compound; space group; system; functional; remark; result; experiment
Nb1 O5 Ta1; #31; ε_[001] = -3%, uniaxial; PET-MAD-S 1.6 (machine-learned potential); -; volume 13.8 Å³/atom; -
ordered Ge₀.₉Si₀.₁; #160; -; PET-OMAD-S (machine-learned potential); -; lowest optical phonon at the zone centre (negative if imaginary) 44.26 cm⁻¹; -
Mo1 S3 Se1 W1; #8; ε_biax = +1.5% in the (100) plane; GFN1-xTB (tight binding); doubtful: it relaxed to a cell whose proportions differ from the given one's by over 8%; mean electron effective mass 0.74 m_e; -
cadmium diphosphide (CdP₂); #205; -; PBE+D3(BJ); -; density of states within about 0.4 eV of the Fermi level 0.474 states/eV per atom; -
Mo4 Re1; #12; ε_biax = +0.5% in the (001) plane; DFT (PBEsol); -; "density of states within about 0.2 eV of the Fermi level 0.828 states/eV per atom; mean in-plane stress, positive in tension 2.178 GPa"; -
hcp copper; #194; +2% (0001) biaxial strain, out-of-plane dimension fixed; PET-OMAD-S (machine-learned potential); -; lowest optical phonon at the zone centre (negative if imaginary) 99.31 cm⁻¹; -
Al3InP4; P-43m; +1% biaxial strain in the (001) plane; SevenNet-l3i5 (machine-learned potential); -; volume 22.4 Å³/atom; -
Sn3SSeTe; I4mm; -; RPBE; -; formation energy -0.38 eV/atom; -
Bi1 Sb1 Sn1 Te4; -; sheet; HSE06@PBE; -; ionization energy 4.93 eV; -
Co3 Ge1 Ru1 Si3; #146; ε_biax = +1.5% in the (0001) plane; PET-OMat-S (machine-learned potential); -; "energy relative to the unstrained cell 5.514 meV/atom; mean in-plane stress, positive in tension 4.838 GPa"; -
Mo1 N2 V1; #123; -; MACE-MPA-0 (machine-learned potential); -; volume 9.4 Å³/atom; -
manganese bromide (MnBr₂); #12; +1.6% (001) biaxial strain, out-of-plane dimension fixed; DFT-LDA; -; net magnetic moment 0.00 μB/atom; -
zirconium monochloride (ZrCl); -; sheet, biaxially strained in plane by +1.6%; DFT (PBEsol); -; "mean distance to the nearest neighbour 2.614 Å; height between the outermost atoms 5.745 Å; shortest distance from Cl to its first shell of neighbours 2.614 Å; longest distance from Cl to its first shell of neighbours 2.614 Å"; -
lutetium scandate (LuScO₃); #160; -; HSE06 hybrid DFT; -; calculated smallest direct gap 5.265 eV; -
Ti1 W1; #166; -; PET-OMat-S (machine-learned potential); -; formation energy 0.27 eV/atom; -
CuPt-ordered Ga2PAs; R3m; +1.5% uniaxial strain along [11-20]; PBEsol+D3(BJ); -; "energy relative to the unstrained cell 1.835 meV/atom; uniaxial stress, positive in tension 1.819 GPa"; -
BaCaTi2O6; Amm2; -; revPBE; -; formation energy -3.09 eV/atom; -
Al1 O4 Sc1 Zn1; #160; ε_biax = -3.6% in the (0001) plane; rigid-ion Morse (force field); -; "energy relative to the unstrained cell 29.09 meV/atom; mean in-plane stress, positive in tension -12.92 GPa"; -
Ga1 In1 O6 Y2; #187; cell parameters taken from Sc₂InGaO₆; r2SCAN meta-GGA; -; mean electron effective mass 0.45 m_e; -
Ge1 S1 Se1; -; sheet; PW91; doubtful; ionization energy 6.00 eV; -
R8 silicon; -; ε_[0001] = +0.5%, uniaxial; PET-OMAD-S (machine-learned potential); -; volume 17.7 Å³/atom; unstrained Si (Fd-3m): volume = 20.02 Å³/atom (298 K, diffraction)
ε-triiron nitride; -; -; WC; -; calculated band gap 0.00 eV; -
mercury sulfide (HgS); #186; +2.25% (0001) biaxial strain, out-of-plane dimension fixed; Stillinger-Weber (force field); without LO-TO splitting; highest zone-center phonon frequency 334 cm-1; unstrained HgS (P3121): highest zone-centre phonon = 342 cm⁻¹ (Raman and infrared spectroscopy)
Ta3Ge4Si2; C222; +2% uniaxial strain along [001]; DFT (PBE); -; density of states within about 0.2 eV of the Fermi level 0.393 states/eV per atom; -
Co3 Pt2 W5; #123; -; revPBE; -; calculated band gap 0.00 eV; -
Ag1 Cl2 Na1; #156; -; PET-OMAD-S (machine-learned potential); -; volume 21.1 Å³/atom; -
ScBi2FeO6; R3; +2.4% uniaxial strain along [0001]; MACE-MPA-0 (machine-learned potential); -; "energy relative to the unstrained cell 3.324 meV/atom; uniaxial stress, positive in tension 3.185 GPa"; -
ordered Sc₀.₇₅Ga₀.₂₅N; #166; cell parameters taken from Sc₃InN₄; PET-OMat-S (machine-learned potential); -; "shear modulus (Hill average) 47.87 GPa; Young's modulus (Hill average) 129.4 GPa; elastic constant C11 306.6 GPa; elastic constant C12 90.86 GPa; elastic constant C13 42.94 GPa; elastic constant C33 339.3 GPa"; -
Bi1 Ho1 Pt1; #216; -; WC; not the ground state; "density of states within about 0.2 eV of the Fermi level 6.000 states/eV per atom; mean Fermi velocity 0.327 10⁵ m/s; spin polarisation near the Fermi level -95.98 %; largest spin moment on one atom 3.682 μB"; -
F3 La2 N3 Y2; #6; -; SevenNet-0 (machine-learned potential); -; volume 17.4 Å³/atom; -
Cu1 Mg1 O2; #187; -; AM05; -; formation energy -1.54 eV/atom; -
Al2 In1 P2 Sb1; #156; cell parameters taken from InAl₂P₂As; DFT (PBE); -; lowest optical phonon at the zone centre (negative if imaginary) 38.68 cm⁻¹; -